First-principles data

* O1 S1 Sn1 (space group P3m1): vdW-DF energy of formation -0.82 eV per atom
* Ge1 N4 Si2 (space group Cc): PET-OMAD-S (machine-learned potential) energy of formation -0.82 eV per atom
* Ag3 Li2 (space group I4/mmm): DFT (PBEsol) energy of formation -0.15 eV per atom
* Mg1 O2 Zn1 (space group P3m1): MACE-MPA-0 (machine-learned potential) energy of formation -2.17 eV per atom
* Pb5 S4 Se2 Zn1 (space group Amm2): DFT-LDA (remark: doubtful: it includes the strain energy of another functional's geometry) energy of formation -0.42 eV per atom
* Ag1 Au1 (space group Pm): r2SCAN meta-GGA (remark: doubtful: it includes the strain energy of another functional's geometry) energy of formation -0.05 eV per atom [expt.: Ag0.5Au0.5 (alloy, Fm-3m): formation enthalpy = -0.95 kcal/mol (solid solution)]
* beta-Si3N4 (space group P6_3/m), input structure in space group P63/m: PBE+D3(BJ) (remark: doubtful: it includes the strain energy of another functional's geometry) energy of formation -1.27 eV per atom [expt.: formation enthalpy = -828 kJ/mol (powder, 298.15 K, fluorine combustion calorimetry)]
* Bi1 Ca1 F1 Mg1 (space group P4/nmm): optB88-vdW energy of formation -1.98 eV per atom